First-principles data

TiNb5N6 [R32]
functional: DFT-r2SCAN
mass density: 7.882 g/cm^3
⟨dNN⟩: 2.190 angstrom
a: 5.136 angstrom
unit-cell edge length c: 16.50 angstrom
⟨dNN⟩ (Ti site, 6-fold coordination): 2.187 angstrom

Nb2CN [P4/nmm]
functional: PET-OMAD-S (machine-learned potential)
volume: 10.8 Å3/atom

LaPb2TaO6 [R-3], R-3 order with 64% unlike pairs
functional: HSE06@PBE
calculated energy band gap: 3.28 eV

Cs2Ge2Cl3Br3 [Cm], +2.4% biaxial strain in the (001) plane, other dimensions held
functional: DFT (LDA)
effective mass of electrons: 0.13 mₑ

MgZn2In2O6 [R3m], +1.6% biaxial strain in the (0001) plane
functional: MACE-MPA-0+D3(BJ) (machine-learned potential)
strain-induced change in total energy: 5.537 meV/atom
mean in-plane stress (negative in compression): 4.131 GPa

GdRe4Si6 [I-42m]
functional: PBE+U
formation energy from the elements: -0.11 eV/atom

cubic double perovskite strontium chromium rhenium oxide
functional: DFT-r2SCAN
magnetization M: 0.39 μB/atom
experiment: Sr2CrReO6 (Fm-3m): saturation moment per atom 0.129 μB (film, magnetometry)

MoSSe, 2D sheet, -1.5% biaxial strain in its plane
functional: SCAN
CBM depth below vacuum: 3.98 eV

ReMoO6 [Pmm2], -3% uniaxial strain along [010]
functional: DFT-PBEsol
D(E) averaged from about 0.2 eV below to about 0.2 eV above EF: 0.154 states/eV per atom
uniaxial normal stress (compression negative): -14.79 GPa

FeCo3PtNi3 [Pmm2], +2.4% uniaxial strain along [010], other dimensions held
functional: DFT-PBEsol
magnetization M: 1.27 μB/atom

yttrium niobate (YNbO4) [P2/c]
functional: HSE06@PBE
calculated direct gap Eg,dir: 5.734 eV
experiment: YNbO4 (C2/c): band gap 4.1 eV

Ti2Mo2Co5Ni [P4/mmm]
functional: SevenNet-0 (machine-learned potential)
remark: without LO-TO splitting
highest optical phonon frequency at Γ: 246 cm^-1